DFT results

Within B3PW91, monoclinic Ba3SrAg4Se6 (No. 8) is found to have a theoretical VBM–CBM gap of 2.33 eV.

tetragonal MgHfZn (No. 129) was studied in r²SCAN+SOC, where its cell volume per atom equals 19.1 Å³ per atom.

trigonal MgAu3In2 (No. 164) (on the lattice of MgRh3In2) was studied in GGA-PBEsol, where its product of resistivity and electron mean free path along the c direction equals 9.923 10⁻¹⁶ Ω m².

Within HSE06+D3(BJ), triclinic NSe2O (No. 2) is found to have a lowest q = 0 optical phonon frequency ν_opt (minus sign if imaginary) of 37.68 1/cm.

Within GGA-PBEsol, trigonal TiPdTe4 (No. 164) is found to have a modulus of rigidity (Hill average) of 24.63 GPa, an aggregate Young's modulus Y (VRH) of 62.91 GPa, a c11 of 98.26 GPa, a c12 of 35.69 GPa, a c13 of 27.84 GPa and a c33 of 59.55 GPa.

α-VIr (Cmmm) (-1.5% uniaxial strain along [100]) was studied in HSEsol, where its cell volume per atom equals 13.1 Å³ per atom. Experiment gives unstrained VIr (Cmmm) a volume of 13.67 Å³/atom (diffraction).

tetragonal Pt5Au (No. 123) (+2.4% biaxial strain in the (001) plane) was studied in SevenNet-0 (machine-learned potential), where its cell volume per atom equals 16.1 Å³ per atom.

cubic MgTe (magnesium telluride) (No. 216) (-2% biaxial strain in the (111) plane) was studied in GGA-PBEsol, where its cell volume per atom equals 32.6 Å³ per atom. In the lab, unstrained MgTe (P63mc) shows a volume of 32.42 Å³/atom (diffraction).

trigonal MgLaAgP2 (No. 156) (on the lattice of MgLaAuP2) was studied in r2SCAN meta-GGA, where its average nearest-neighbor distance ⟨d_NN⟩ equals 2.658 angstrom and its avg. NN distance at the Ag site (4 neighbors) equals 2.609 angstrom.

Within r²SCAN+rVV10, tetragonal ZnMoO4 (zinc molybdate) (No. 88) is found to have a lowest q = 0 optical phonon frequency ν_opt (minus sign if imaginary) of -45.43 1/cm.

orthorhombic Pt2SO (No. 69) was studied in GGA-PBEsol, where its density of states N(E) averaged over approximately E_F ± 0.4 eV equals 0.224 states/eV per atom, its modulus of rigidity (Hill average) equals 32.69 GPa, its aggregate Young's modulus Y (VRH) equals 91.93 GPa, its maximum zone-centre vibrational frequency of the computational cell equals 537.8 1/cm, its enthalpy of mixing ΔH_mix from the P42/mmc end members PtS and PtO equals 54.62 meV/atom and its Poisson's ratio (Voigt–Reuss–Hill average) equals 0.406.

Within PET-MAD-S 1.6+D3(BJ) (machine-learned potential), trigonal Li2HfF6 (lithium hexafluorohafnate) (No. 162) is found to have a lattice thermal conductivity at room temperature, averaged over x, y and z of 3.815 W/m·K, a 300 K lattice thermal conductivity (LTC) transverse to the c axis of 3.442 W/m·K, a κ_L,c(300 K) of 4.562 W/m·K and a Tr(κ_L)/3 at room temperature with zero isotopic mass variance of 3.822 W/m·K.